DFT results

Task: estimate the HSE06 result for a sheet of GaSe.
Answer: ionization potential (IP) 6.0 eV

Task: estimate the HSEsol result for 1T-PtS₂.
Answer: calculated electronic band gap 1.1 eV
Experiment gives it a band gap of 0.95 eV (layer-type structure).

Q: What does HSE06+D3(BJ) give for wurtzite CdTe (P63mc) (remark: doubtful: differences from other cells or methods may come from unequal k-meshes, smearings or other settings)?
A: The calculated smallest valence-to-conduction band gap at the same k-point is 1.591 eV.
In experiments on CdTe (wurtzite, P63mc), the band gap is 1.53 eV (nanostructure, micro-photoluminescence).

Q: What does SevenNet-0 (machine-learned potential) give for Ag₂NbO₆Ta (R3, No. 146) (remark: without LO-TO splitting)?
A: The highest phonon wavenumber at q = 0 (without LO–TO splitting) is 889 1/cm.

Task: estimate the LDA result for rutile O₂Ti (P4₂/mnm, No. 136) (under an applied pressure of 3 GPa).
Answer: calculated electronic band gap 1.8 eV
In the lab, O2Ti (rutile, P42/mnm) at ambient pressure shows a band gap of 3.0 eV (direct).

Q: What does PBEsol give for Ca2YTaF12 (C222)?
A: The density ρ is 4.627 g/cm^3, the avg. NN distance rNN is 2.082 angstrom, the lattice constant a is 7.501 angstrom, the lattice parameter b is 10.65 angstrom, the cell parameter along the c axis is 5.194 angstrom and the mean Ca-site bond distance (CN = 10) is 2.562 angstrom.

Q: What does AM05 give for Na3In2Cl5 (C2/m)?
A: The calculated electronic band gap is 2.8 eV.

Task: estimate the MACE-MPA-0 (machine-learned potential) result for AlAs₃Ga₂ (P3m1, No. 156) (+1% [112̄0] uniaxial strain) (remark: without LO-TO splitting).
Answer: highest phonon wavenumber at q = 0 (without LO–TO splitting) 332 1/cm